First-principles data

Ba3Ga2 (space group P4/mbm)
functional: SOGGA
electronic density of states near the Fermi level (within about 0.4 eV): 1.258 states/eV per atom

FePt$_6$ intermetallic (space group Immm)
functional: EAM (force field)
volume per atom: 14.4 A^3/atom

palladium zinc boride Pd$_6$Zn$_2$B, (111) surface slab, slab thickness of about 9 Å, indexed in the ordered cell, Pd atoms nearest the surface replaced with Rh
functional: vdW-DF-cx
work function: 4.80 eV

Ir$_4$Al intermetallic (space group I4/m), (001) surface plane, slab thickness = 9.6 Å
functional: r²SCAN
mean distance to the closest neighbouring atom: 2.645 Å
height difference between the highest and lowest nuclei in the film: 7.691 Å
shortest interatomic contact: 2.622 Å

Mg$_5$ZnGa$_6$ intermetallic (space group Immm), substitutional indium impurity at the magnesium site (site 1 of 3), 1 out of 15
functional: r2SCAN+SOC
remark: doubtful: it includes the strain energy of another functional's geometry
substitutional energy: 0.52 eV

SrCa2Zn2Ga2 (space group R-3m), (11-20) surface, 4.5 Å film
functional: r²SCAN
mean distance to the closest neighbouring atom: 2.731 Å
height difference between the highest and lowest nuclei in the film: 3.123 Å
shortest interatomic contact: 2.419 Å

yttrium gold oxide YAuO$_2$ (space group R$\bar{3}$m), (11$\bar{2}$0) surface plane, slab thickness = 12.4 Å
functional: GGA-PBEsol
E$_{surf}$: 0.99 J m-2

CoNi7 (space group P-6m2)
functional: AM05
electronic density of states near the Fermi level (within about 0.4 eV): 1.525 states/eV per atom
spin polarization around the Fermi energy: -70.32 %
maximum local spin moment: 1.730 Bohr magnetons

F$_5$Li$_2$MoO (space group Cm), neutral fluorine monovacancy (site 2 of 3), supercell of 27 atoms
functional: HSE
calculated largest gap near E$_F$: 2.435 eV
calculated gap between the highest occupied and lowest unoccupied levels: 1.998 eV
net spin magnetic moment per cell: 4 Bohr magnetons
maximum local spin moment: 1.681 Bohr magnetons

platinum sulfide PtS (space group P4$_2$/m), substitutional carbon impurity at the sulfur site, 1 out of 16
functional: SevenNet-0 (machine-learned potential)
substitutional energy: 3.01 eV

Cd$_2$Rb$_2$SSe$_2$(110) (space group C2/m), slab thickness = 12.2 Å
functional: HSE
mean distance to the closest neighbouring atom: 2.740 Å
height difference between the highest and lowest nuclei in the film: 11.59 Å
shortest interatomic contact: 2.418 Å

tin sulfide SnS (space group P4/nmm), (100) surface plane, slab thickness = 10.4 Å
functional: HSE
calculated E$_g$: 0.80 eV
measured: bulk SnS (phase not stated): band gap = 1.1 eV (indirect, bulk)

ilmenite NiO$_3$Ti (space group R$\bar{3}$), substitutional barium impurity at the titanium site, 1 out of 8
functional: r²SCAN
remark: not the ground state
net spin magnetic moment per cell: 14 Bohr magnetons
maximum local spin moment: 1.652 Bohr magnetons

magnesium indium tin oxide MgIn$_2$SnO$_6$ (space group R3), neutral magnesium-on-tin antisite, supercell of 40 atoms
functional: r²SCAN
net spin magnetic moment per cell: 2 Bohr magnetons
maximum local spin moment: 0.265 Bohr magnetons

tantalum niobium vanadium germanide Ta$_2$Nb$_3$VGe$_4$ (space group Amm2)
functional: PET-OMAD-S (machine-learned potential)
bulk modulus: 178 GPa

Ga4Al2N5P (space group R3), O substituting for N (site 3 of 3), 1 in 10
functional: MS-B86bl
net spin magnetic moment per cell: 0.904 Bohr magnetons
maximum local spin moment: 0.115 Bohr magnetons

barium osmium rhodium phosphide BaOsRhP$_2$ (space group I$\bar{4}$m2)
functional: HSE
calculated E$_g$: 0.00 eV

Cr2Rh (space group Fd-3m), V substituting for Cr, 1 in 16
functional: PBEsol+DMFT
long-time d-shell moment in the paramagnet (maximum over sites): 0.197 Bohr magnetons
maximum instantaneous local moment of a d shell: 1.935 Bohr magnetons

FeRhNi$_2$ intermetallic (space group I4/mmm), (100) surface plane, slab thickness = 8.9 Å
functional: r²SCAN
net spin moment: 1.42 μB per atom

Rh$_4$Ni$_5$ intermetallic (space group I4/mmm), (100) surface plane, slab thickness = 11.6 Å
functional: HSE
net spin moment: 1.09 μB per atom

lanthanum aluminum silicide La$_2$AlSi (space group Amm2), (010) surface plane, slab thickness = 11.2 Å
functional: HISS+SOC
calculated E$_g$: 0.00 eV

Al$_3$GaIn$_2$SeTe$_5$ (space group Cm)
functional: LDA
remark: doubtful: it includes the strain energy of another functional's geometry
mixing enthalpy with respect to Cm In$_2$Ga$_4$Te$_5$Se and Cm In$_2$Al$_4$Te$_5$Se: -8.811 meV atom⁻¹

Sc2SbTe (space group P4/mmm), (110) surface, 8.7 Å film
functional: r2SCAN+SOC
remark: doubtful: it includes the strain energy of another functional's geometry
E$_{surf}$: 0.47 J m-2

Zr4Co3Rh3Ni6 (space group Fmmm)
functional: GGA-PBEsol
E$_f$: -0.44 eV atom⁻¹

MgZn3S2Se2 (space group R3m), neutral Mg-on-Zn antisite (next to 4 S), 32-atom cell
functional: r²SCAN
average outward relaxation of the first-neighbor shell around the defect: 0.069 Å
largest displacement magnitude among host-lattice atoms: 0.074 Å

titanium niobium fluoride TiNbF$_6$ (space group Fm$\bar{3}$m), neutral titanium interstitial, supercell of 32 atoms
functional: r²SCAN
net spin magnetic moment per cell: 16 Bohr magnetons
maximum local spin moment: 1.954 Bohr magnetons

PdAu intermetallic (space group C2/m), neutral oxygen in an interstitial position, supercell of 36 atoms, under palladium-rich conditions
functional: MACE-MPA-0 (machine-learned potential)
formation enthalpy: 1.02 eV

CuRuBr6 (space group C2/m), sheet, 2 layers
functional: mBEEF
maximum local spin moment: 1.378 Bohr magnetons

CaLaBi$_6$ intermetallic (space group P4/mmm), substitutional indium impurity at the bismuth site (next to 8 Bi and 4 Ca), 1 out of 24
functional: TM
remark: doubtful: it includes the strain energy of another functional's geometry
substitutional energy: 0.09 eV

GeHg$_2$Se$_4$ (space group I$\bar{4}$), neutral germanium monovacancy, supercell of 35 atoms
functional: GGA-PBEsol
calculated largest gap near E$_F$: 0.369 eV
calculated gap between the highest occupied and lowest unoccupied levels: 0.369 eV
measured: undoped GeHg2Se4 (I-4): band gap = 1.17 eV (powder, UV-vis diffuse reflectance)

Ba$_2$Br$_2$CN$_2$(010) (space group C2/m), slab thickness = 9.2 Å
functional: r2SCAN+SOC
E$_{surf}$: 0.35 J m-2

BaIr4Ge6 (space group I-42m), (001) surface, 13.4 Å film
functional: GGA-PBEsol
E$_{surf}$: 1.15 J m-2